First-principles data

tetragonal rutile tin dioxide was studied in r2SCAN+rVV10, where its mean atomic volume equals 12.0 A^3/atom. In experiments on SnO2 (P42/mnm), the volume is 11.91 Å³/atom (diffraction).

Within vdW-DF-cx, Pb$_{3}$TeO$_{6}$ (space group C2/m) is found to have a mean atomic volume of 15.6 A^3/atom.

Within DFT-r2SCAN, Li$_{2}$BaTe$_{2}$ (space group P$\bar{3}$m1) is found to have a mean atomic volume of 31.6 A^3/atom.

CaCd$_{2}$O$_{3}$ (space group P$\bar{3}$m1) was studied in DFT-r2SCAN, where its mean atomic volume equals 13.2 A^3/atom.

Within DFT-r2SCAN, TiWB (space group C2/m) is found to have a mean atomic volume of 12.2 A^3/atom.

Within DFT-r2SCAN, CsCdInTe3 (space group Cmcm) is found to have a mean atomic volume of 37.6 A^3/atom. As measured, CsCdInTe3 (C2/c) has a volume of 39.58 Å³/atom (293 K, diffraction).

Y27GaB53 (space group P-6m2) was studied in DFT-r2SCAN, where its mean atomic volume equals 12.3 A^3/atom.

Within DFT-PBEsol, Co$_{4}$Ni$_{3}$ (space group P6$_{3}$/m) is found to have a mean atomic volume of 10.4 A^3/atom.

AgHg8Zn7O16 (space group P-1) was studied in r2SCANh, where its mean atomic volume equals 13.5 A^3/atom.

Ba$_{3}$Fe$_{10}$SnO$_{20}$ (space group C2/m) was studied in DFT-r2SCAN, where its mean atomic volume equals 14.0 A^3/atom.

Within DFT-PBEsol, epsilon-Ti2N (space group P42/mnm) is found to have a mean atomic volume of 12.0 A^3/atom. Experiment gives it a volume of 12.37 Å³/atom (diffraction).

Within DFT-r2SCAN, Fe$_{4}$AlGe (space group P3m1) is found to have a mean atomic volume of 12.3 A^3/atom.